Calculated properties

- Cd2SSe in P-4m2, uniaxial strain ε = +2% along [100]: PBE theoretical Eg (direct) 0.676 eV
- In4TeSe2S in P3m1: PBE+D3(BJ) theoretical Eg (direct) 0.185 eV
- SnGeSSe, freestanding sheet: LAK theoretical Eg (direct) 1.666 eV
- BaLiAgGeSe4 in I-4, uniaxial strain ε = +1% along [001]: HSE06@PBE theoretical Eg (direct) 1.511 eV
- GeSnO3 in Amm2, pressurized to 2.5 GPa: HSEsol theoretical Eg (direct) 3.974 eV
- Hg2ZnS3 (mercury zinc sulfide) in P3m1: HSE06 theoretical Eg (direct) 0.951 eV
- Sc5AlN6 in C2/m, +2% biaxial strain in the (001) plane: HSE06 theoretical Eg (direct) 1.448 eV
- RbCaBr2I in Pmma, uniaxial strain ε = +1.2% along [001]: HSE06@PBE theoretical Eg (direct) 4.359 eV
- Pb3Zn2S3Se2 in Cm, constrained to the Cd3Zn2S3Se2 lattice: PBE theoretical Eg (direct) 0.990 eV
- pyrochlore silver tantalate, (110) plane strained biaxially by +2.4%: HSE06 theoretical Eg (direct) 2.974 eV
- anatase-type zirconium oxide, uniaxial strain ε = -1.5% along [001]: r2SCAN theoretical Eg (direct) 4.639 eV [lab value: unstrained ZrO2 (monoclinic, P21/c): smallest direct gap 5.3 eV (electron energy loss spectroscopy)]
- Li2TaNbO6 (lithium tantalum niobium oxide) in C2, uniaxial strain ε = +2% along [010]: GW (G0W0@PBEsol) theoretical Eg (direct) 5.717 eV
- orthorhombic WSnO4: HSE06@PBE theoretical Eg (direct) 2.215 eV [lab value: WSnO4 (β, P213): band gap 2.7 eV (approximate)]
- lithium nitrate (LiNO3) in R-3c: LDA theoretical Eg (direct) 3.481 eV
- Ga3AlO6 (gallium aluminum oxide) in Cm, (100) plane strained biaxially by +1%: GLLB-SC theoretical Eg (direct) 4.731 eV [lab value: Al0.5Ga1.5O3 (alloy, monoclinic beta, C2/m): band gap 5.15 eV (film, XPS energy loss onset)]
- YPb2TaO6 (yttrium lead tantalum oxide) in Pmm2: HSEsol theoretical Eg (direct) 3.511 eV